## IrYSeS2 (space group Pnma)
HSE06+D3 results
low-frequency dielectric constant: 16.5

## FeB2O4 (space group I-4)
r2SCAN+U, with HSE06's ε∞ results
low-frequency dielectric constant: 12.3

## monoclinic Gd2O3
r2SCAN, with HSE06's ε∞ results
low-frequency dielectric constant: 24.5
measured: Gd2O3 (cubic anti-bixbyite, Ia-3): static permittivity = 14

## Gd7ScW12O48 (space group R3)
HSE06 results
low-frequency dielectric constant: 6.2

## NaCaBiTi3O3F12 (space group Cc)
r2SCANh results
low-frequency dielectric constant: 12.9

## MoTiZnO6 (space group P3)
r2SCANh results
low-frequency dielectric constant: 26.4

## zinc-blende GaP (space group F-43m)
r2SCANh results
low-frequency dielectric constant: 10.9
measured: static permittivity = 11.1 (cubic)

## Ba2InUS6 (space group P21/c)
r2SCAN, with PBEsol+U's ε∞ results
low-frequency dielectric constant: 19.5

## NbFeBiNaO6 (space group R3)
r2SCAN+U, with HSE06's ε∞ results
low-frequency dielectric constant: 30.4

## rhombohedral TiBaO3 (space group R3m)
r2SCAN results
low-frequency dielectric constant: 38.8
measured: static permittivity = 500 (trigonal, 173 to 203 K, approximate, below 1e8 Hz)

## Mg3Si5As6 (space group R3)
r2SCANh results
low-frequency dielectric constant: 10.4

## Hg2GaSCl2 (space group C2/m)
HSEsol results
low-frequency dielectric constant: 9.2

## calcite-type AlBO3
r2SCAN results
low-frequency dielectric constant: 8.2

## Ta2O9Se2 (space group C2/m)
r2SCAN+D4 results
low-frequency dielectric constant: 30.2

## CuRb5As2 (space group P6_3/mmc)
r2SCAN+rVV10 results
low-frequency dielectric constant: 13.9

## SrS2O6 (space group R-3)
r2SCAN results
low-frequency dielectric constant: 22.7

## NaNbO2 (space group P63/mmc)
r2SCAN results
low-frequency dielectric constant: 10.7

## TaLuO4 (space group P2/c)
HSE06 results
low-frequency dielectric constant: 19.7
measured: static permittivity = 16.2 (M'-type fergusonite, P2/a, ceramic, 300 K, infrared reflectivity fit)

## GeO2 (space group C2/m)
B3LYP results
low-frequency dielectric constant: 8.4
measured: GeO2 (P42/mnm): static permittivity = 14.5 (single crystal, in the basal plane, infrared reflectance)

## V2O5 (space group P4/n)
r2SCAN+U results
low-frequency dielectric constant: 28.9
measured: V2O5 (Pmmn): static permittivity = 14

## Ba3Be4Si4B4O21 (space group Pc)
r2SCAN results
low-frequency dielectric constant: 9.1

## In4Ge4Si4AsP3 (space group Cm)
r2SCAN+rVV10 results
low-frequency dielectric constant: 13.7

## NbPbTl3O5 (space group Cm)
HSE06 results
low-frequency dielectric constant: 104.7

## Zn2MgCaO4 (space group Pmn2_1)
r2SCAN results
low-frequency dielectric constant: 7.8